Calculated properties

With GGA-PBEsol, we obtain for aurostibite (AuSb2) (remark: without LO-TO splitting) a highest Γ-point phonon frequency of 160 cm⁻¹.
Calculations on rhombohedral Al4C3 (R-3m) (at 5 GPa) with PET-OMAD-S (machine-learned potential) (remark: without LO-TO splitting) yield a highest Γ-point phonon frequency of 873 cm⁻¹. In experiments on Al4C3 (R-3m) at ambient pressure, the highest zone-centre phonon is 864.4 cm⁻¹ (powder, Raman).
Calculations on alpha-Sn ((001) in-plane biaxial strain of +1%, no out-of-plane cell relaxation) with PET-OMAD-S (machine-learned potential) (remark: without LO-TO splitting) yield a highest Γ-point phonon frequency of 178 cm⁻¹. In experiments on Sn (alpha-Sn, diamond structure, Fd-3m), the highest zone-centre phonon is 197 cm⁻¹ (film, Raman spectroscopy).
Calculations on NaCl-type LiBr with GGA-PBE (remark: without LO-TO splitting) yield a highest Γ-point phonon frequency of 142 cm⁻¹. Experimentally, LiBr (Fm-3m) has a highest zone-centre phonon of 170 cm⁻¹ (film, far-infrared transmission).
With GGA-PBEsol, we obtain for cubic WRu2Al (#225) (remark: without LO-TO splitting) a highest Γ-point phonon frequency of 314 cm⁻¹.
With PET-MAD-S 1.6 (machine-learned potential), we obtain for tetragonal Ti2MoCN2 (#139) (remark: without LO-TO splitting) a highest Γ-point phonon frequency of 582 cm⁻¹.
Calculations on B2 LuAu (Pm-3m) (+1.5% biaxial strain in the (001) plane) with CHGNet 0.3.0 (machine-learned potential) (remark: without LO-TO splitting) yield a highest Γ-point phonon frequency of 49 cm⁻¹.
Calculations on InGaN2 (P3m1) (on the lattice of InAlN2) with GGA-PBEsol (remark: without LO-TO splitting) yield a highest Γ-point phonon frequency of 680 cm⁻¹.
Calculations on GaAl2P2N (I-4m2) with PET-OMat-S+D3(BJ) (machine-learned potential) (remark: without LO-TO splitting) yield a highest Γ-point phonon frequency of 513 cm⁻¹.
With GGA-PBEsol, we obtain for tetragonal ZrRuNiSi2 (#119) (remark: without LO-TO splitting) a highest Γ-point phonon frequency of 522 cm⁻¹.
Calculations on zinc blende ZnS (at 2.5 gigapascals) with GGA-PBEsol (remark: without LO-TO splitting) yield a highest Γ-point phonon frequency of 294 cm⁻¹. Experiment gives ZnS (F-43m) at ambient pressure a highest zone-centre phonon of 278 cm⁻¹ (at 16 K, by Raman scattering).
Calculations on Ca3BN3 (P4/mmm) (-3.6% biaxial strain in the (001) plane) with GGA-PBE (remark: without LO-TO splitting) yield a highest Γ-point phonon frequency of 1698 cm⁻¹.
Calculations on tetragonal HfSiC2 (#115) with GGA-PBE (remark: without LO-TO splitting) yield a highest Γ-point phonon frequency of 748 cm⁻¹.
With GGA-PBEsol, we obtain for AlB2-type TiB2 (P6/mmm) (+2.4% uniaxial strain along [1-100]) (remark: without LO-TO splitting) a highest Γ-point phonon frequency of 878 cm⁻¹.
With r²SCAN, we obtain for cubic PtCu3 (#221) (-1.2% [001] uniaxial strain) (remark: without LO-TO splitting) a highest Γ-point phonon frequency of 236 cm⁻¹.
Calculations on rock salt PbTe (under biaxial strain of +1.5% in the (001) plane) with GGA-PBEsol (remark: without LO-TO splitting) yield a highest Γ-point phonon frequency of 45 cm⁻¹. As measured, unstrained PbTe (Fm-3m) has a highest zone-centre phonon of 31.69 cm⁻¹ (300 K, zone-centre TO phonon).